Task: estimate the r²SCAN result for A15 V3Pd [Pm-3n].
Answer: electronic DOS in a window of about ±0.4 eV centered on the Fermi energy 1.280 states/eV per atom

Task: estimate the r²SCAN result for neutral copper in an interstitial position (Cu<sub>i</sub>) in BiGd<sub>6</sub>O<sub>12</sub> [R-3, #148] (38-atom cell) (remark: doubtful: the run may have ended in a false, metastable or unconverged electronic or spin state).
Answer: electronic DOS in a window of about ±0.4 eV centered on the Fermi energy 0.075 states/eV per atom, spin polarisation in the vicinity of the Fermi level -92.89 % and net spin magnetization integrated over the cell 85 μB

Task: estimate the r²SCAN result for a neutral Ti vacancy in Hf2TiCN2 [P-3m1] (24-atom cell).
Answer: electronic DOS in a window of about ±0.4 eV centered on the Fermi energy 0.199 states/eV per atom

Task: estimate the LDA result for cadmium incorporated on the copper sublattice (CdCu) (next to 3 Al, 3 Co, 1 Cu and 4 Hf) in Al<sub>2</sub>Cu<sub>3</sub>CoHf<sub>2</sub> [P3m1, #156] (1 in 12).
Answer: electronic DOS in a window of about ±0.4 eV centered on the Fermi energy 0.502 states/eV per atom

Q: What does r2SCAN+SOC give for phosphorus incorporated on the arsenic sublattice (PAs) in Sc<sub>4</sub>SiAsS<sub>2</sub> [P2/m, #10] (1 in 4)?
A: The electronic DOS in a window of about ±0.4 eV centered on the Fermi energy is 0.267 states/eV per atom.

Q: What does r²SCAN give for a neutral Ti-on-La antisite in BaLaTi2O5 [P4/mmm] (36-atom cell)?
A: The electronic DOS in a window of about ±0.4 eV centered on the Fermi energy is 0.392 states/eV per atom.

Task: estimate the GGA-PBEsol result for ruthenium incorporated on the copper sublattice (RuCu) in SnCu<sub>3</sub> [P6<sub>3</sub>/mmc, #194] (1 in 18).
Answer: electronic DOS in a window of about ±0.4 eV centered on the Fermi energy 0.340 states/eV per atom

Q: What does GGA-PBEsol give for SnLa<sub>3</sub>O<sub>2</sub> [I4/mmm, #139]?
A: The electronic DOS in a window of about ±0.4 eV centered on the Fermi energy is 0.451 states/eV per atom.

Q: What does mBEEF give for VW<sub>3</sub>S<sub>4</sub>Se<sub>4</sub> [P3m1, #156]?
A: The electronic DOS in a window of about ±0.4 eV centered on the Fermi energy is 0.111 states/eV per atom, the spin polarisation in the vicinity of the Fermi level is -17.45 % and the largest local magnetic moment (spin contribution) is 1.179 μB.

Task: estimate the BEEF-vdW result for NpB<sub>2</sub>C [R-3m, #166].
Answer: electronic DOS in a window of about ±0.4 eV centered on the Fermi energy 1.061 states/eV per atom, spin polarisation in the vicinity of the Fermi level 75.12 % and largest local magnetic moment (spin contribution) 3.326 μB
When it is measured, the ordered moment is 0.3 μB (for Np, 4 K, 237Np Mössbauer spectroscopy).

Task: estimate the HSE06 result for Ag substituting for Al (site 3 of 4) in NbMoCoAl9 [P312] (1 in 27).
Answer: electronic DOS in a window of about ±0.4 eV centered on the Fermi energy 0.453 states/eV per atom

Q: What does HSE06 give for zinc incorporated on the nickel sublattice (ZnNi) in NiZr<sub>3</sub> [Cmcm, #63] (1 in 6)?
A: The electronic DOS in a window of about ±0.4 eV centered on the Fermi energy is 0.837 states/eV per atom.